Computed values

Within MACE-MPA-0+D3(BJ) (machine-learned potential), trigonal Ga$_2$InTeSe$_2$ in P3m1 is found to have a lowest optical phonon at the zone centre (negative if imaginary) of 17.31 cm⁻¹.
Within r2SCAN, thortveitite-type indium pyrosilicate is found to have a computed smallest direct gap of 3.626 eV.
Ni2In3 in P-3m1 was studied in r2SCAN+rVV10, where its energy of formation equals -0.23 eV/atom. Experimentally, it has a formation enthalpy of -103.6 kJ/mol (298.15 K, experimental value quoted from Schmid).
Within SevenNet-l3i5 (machine-learned potential), monoclinic PbZnBeTe$_3$ in Cc is found to have an energy of formation of -0.33 eV/atom.
Within HSE06, hexagonal PbMnSc in P6$_3$/mmc (remark: doubtful) is found to have a volume of 22.0 Å³/atom.
tetragonal Pt$_5$PdCo$_2$ in I4/mmm (under uniaxial strain of +2.4% in the [001] direction) was studied in PBEsol+SOC, where its density of states within about 0.2 eV of the Fermi level equals 1.472 states/eV per atom, its largest spin moment on one atom equals 1.943 μB and its largest orbital moment on one atom, in size equals 0.094 μB.
YSeF in P4/nmm was studied in r2SCAN, where its lattice constant a equals 3.874 Å, its lattice constant c equals 7.079 Å, its density equals 5.841 g/cm³, its mean distance to the nearest neighbour equals 2.613 Å and its mean distance from Se to its 5 nearest neighbours equals 2.940 Å.
orthorhombic SnHfO$_4$ in Pmn2$_1$ was studied in r2SCAN, where its volume equals 10.2 Å³/atom.
Within PBEsol, trigonal Ga$_3$NPSb in P3m1 (+1.5% [0001]/[11-20] shear strain) is found to have a lowest optical phonon at the zone centre (negative if imaginary) of 44.30 cm⁻¹.
orthorhombic SnCdPAs in I2$_1$2$_1$2$_1$ (-2% equibiaxial strain in (100)) was studied in PBEsol, where its energy relative to the unstrained cell equals 5.135 meV/atom and its mean in-plane stress, positive in tension equals -1.583 GPa.
Within HSE06, trigonal MoNbSeTe$_3$ in P3m1 is found to have a net moment of 0.14 μB/atom.
CmCo2 in Fd-3m was studied in PBEsol (remark: not the ground state), where its bulk modulus equals 109 GPa.